Calculated properties

WCd7Zn8Sn16Sb32 (P-4)
functional: r²SCANh
volume: 33.0 Å³ per atom

Y3GaO6 (Cmc2_1), (110) surface plane
functional: r2SCAN
remark: on (110), with the saddle 1.12 eV below the gas
barrier to splitting gaseous H2O in r2SCAN: 0.00 eV

Sb2Te2S (R-3m)
functional: r²SCAN+rVV10
density: 5.88 g/cm³
energy above competing phases: 2 meV/atom
cohesive energy: 2.92 eV/atom

CsCl-type MnZn
functional: r2SCAN
bulk modulus: 94 GPa

Sc5S7 (C2/m)
functional: r²SCAN+rVV10
remark: metallic, and in good metals electrons carry most of the heat
Debye mean of the sound speeds: 4.31 km/s
highest sound speed in any direction: 7.59 km/s
lowest sound speed in any direction: 2.97 km/s
acoustic impedance of a polycrystal: 22.8 MRayl
least lattice thermal conductivity at 300 K by Cahill's model: 0.98 W/(m K)

ZnBeSi2N4 (Pc), (010) surface
functional: r²SCAN+rVV10
ionization potential: 5.84 eV

Cu2MgSnSe4 (I-4), (211) surface
functional: r2SCAN
surface energy: 0.48 J/m²

YPdSn (Pnma)
functional: r²SCAN+rVV10
volume: 21.8 Å³ per atom

NaTlS3 (Cm)
functional: HSE06 with spin-orbit coupling
excess of the least direct gap over the band gap by HSE06 with spin-orbit coupling: 0.13 eV
narrowing of HSE06's band gap by spin-orbit coupling: 0.21 eV

LaIrO4 (P21/c)
functional: r2SCAN
remark: the magnetic order is undecided
largest atomic moment: 0.80 μB
magnetisation: 0.00 T
size of the spin polarisation at Fermi level: 0.00 %
lead of parallel spins over the best other order: -1 meV per magnetic atom

B2 ScZn, elements: metals
functional: r2SCAN
energy of the cheapest swap of two unlike atoms: 2.12 eV

Ba5Ti2W2O15 (P-3m1)
functional: r2SCAN
volume: 13.6 Å³ per atom

Hf8C3N2 (C2/m)
functional: r2SCAN
density: 12.86 g/cm³
energy above competing phases: 19 meV/atom
cohesive energy: 7.56 eV/atom
states at Fermi level: 0.37 per eV per atom

Y3ZrN4 (Cmmm)
functional: r2SCAN
remark: 100% if the elements aren't told apart
share of the equilibrium shape on its main form of face: 67 %

ZnGa4P4S (R3m), (11-23) surface
functional: r2SCAN
remark: may be polar
surface energy: 1.04 J/m²

calcium-ferrite-type CaGa2O4 (Pnma)
functional: HSE06
theoretical band gap: 5.04 eV

Hf6CN (P-31c), (11-22) surface
functional: r2SCAN
surface energy: 2.09 J/m²

ordered Mg0.8Zn0.2O (C2/m)
functional: HSE06+D3
net moment: 0.00 μB per atom

CaY3Ag4 (P4/mmm)
functional: r2SCAN
density: 6.38 g/cm³
energy above competing phases: 11 meV/atom
cohesive energy: 3.55 eV/atom
states at Fermi level: 0.64 per eV per atom

ZrCu2Si2 (I4/mmm), (001) surface, slab: large
functional: r2SCAN
adsorption energy of CH3 by r2SCAN: -0.42 eV

SrCuSeF (P4/nmm)
functional: HSE06
theoretical least direct gap: 2.49 eV
theoretical band gap with spin-orbit coupling: 2.41 eV
experimental value: SrCuSeF (P4/nmm): band gap = 2.8 eV (film, UV-vis-NIR optical transmission), optical gap = 2.8 eV (at an unstated temperature, by optical transmission, on a film)

La4Ir (I4_1/amd), (112) surface plane
functional: PBEsol
surface energy: 0.80 J/m²

Ga4SnSb2Te (I-42m)
functional: r2SCAN
electronic permittivity by r2SCAN: 16.15

Sc11Ir4In9 (Cmmm)
functional: r²SCAN+rVV10
energy of formation: -0.76 eV per atom

Ca47VSn16O16 (I4/mmm)
functional: r2SCAN
volume: 22.2 Å³ per atom

Pt3Cu4 (R-3)
functional: r2SCAN
net moment: 0.00 μB per atom

ScSeF (Cmcm), (130) surface plane
functional: r2SCAN
surface energy: 0.52 J/m²

two-layer pseudowollastonite (CaSiO3) (C2/c)
functional: HSE06
volume: 13.3 Å³ per atom
experimental value: volume = 13.27 Å³/atom (diffraction)

CoNiSi4 (P4/mmm), single vanadium impurity atom
functional: r2SCAN
heat of solution of V on Co's site: 1.39 eV
heat of solution of V on Co's site at saturation: 2.78 eV
change of volume by one atom of V on Co's site: 10.8 Å³

HgReO4 (P21/c)
functional: an optimally tuned hybrid with spin-orbit coupling
theoretical band gap: 4.70 eV

Ta11Al4 (P2/m), (10-1) surface plane
functional: r2SCAN
adsorption energy of whole H2 in r2SCAN: -0.62 eV

Lu2MnS4 thiospinel, (100) surface plane
functional: r2SCAN
remark: may be polar
surface energy: 0.82 J/m²